r2SCAN gives Zn2Mg15Y2 [R-3m, #166] a volume of 22.9 Å³ per atom.

r2SCAN+rVV10 predicts that RbNaTlSb [R3m] has a volume of 36.5 Å³ per atom.

r2SCAN gives Ti7Nb3Ga3Sb3 [P-62m] a volume of 17.6 Å³ per atom.

r2SCAN gives InCu2DyO4 [P-3m1, #164] a volume of 14.5 Å³ per atom.

r2SCAN gives NbZrSi2 [Pmc21, #26] a volume of 16.4 Å³ per atom.

r2SCAN gives PuBi2Ba3O9 [P-3m1, #164] a volume of 17.3 Å³ per atom.

r2SCAN predicts that CaScGa2 [P4/mmm] has a volume of 21.2 Å³ per atom.

r2SCAN gives GaAu3 [Imm2, #44] a volume of 17.4 Å³ per atom.

r2SCAN gives PdNi4V [F-43m, #216] a volume of 11.6 Å³ per atom.

r2SCAN+U+rVV10 predicts that Fe2Cs2Br7 [Cm, #8] has a volume of 38.0 Å³ per atom.

r2SCAN+U gives TiBaCsF6 [Imma, #74] a volume of 19.4 Å³ per atom.

r2SCAN gives Y2IrZn16 [R3m] a volume of 15.4 Å³ per atom.

r2SCAN+rVV10 predicts that Ga2MgH2F6 [P-3m1, #164] has a volume of 14.1 Å³ per atom.

r2SCAN gives PdRbH2 [Cmcm, #63] a volume of 20.3 Å³ per atom.

r2SCAN gives La12Co6Au [Im-3] a volume of 27.1 Å³ per atom.

r2SCAN gives Rh2Mg9Ca [I41/amd, #141] a volume of 21.2 Å³ per atom.

r2SCAN+rVV10 predicts that BiLa3Rb4Se8 [R-3m, #166] has a volume of 33.1 Å³ per atom.

r2SCAN+U gives Pu2NaCs3Br9 [P-3m1, #164] a volume of 39.3 Å³ per atom.

r2SCAN predicts that Ga2InLa5 [I4/mcm, #140] has a volume of 31.5 Å³ per atom.

r2SCAN+rVV10 predicts that MgSrBaP2 [Cmc21, #36] has a volume of 28.2 Å³ per atom.

In experiments on SnMnO3 (R-3), the volume is 12.02 Å³/atom (diffraction). r2SCAN+U gives ilmenite-type SnMnO3 a volume of 12.1 Å³ per atom.

r2SCAN gives Cu4Ti3Ge2 [P-62m, #189] a volume of 14.0 Å³ per atom.

r2SCAN+rVV10 gives SeS [P212121, #19] a volume of 26.2 Å³ per atom.

r2SCAN predicts that AlVZr [P4mm, #99] has a volume of 17.4 Å³ per atom.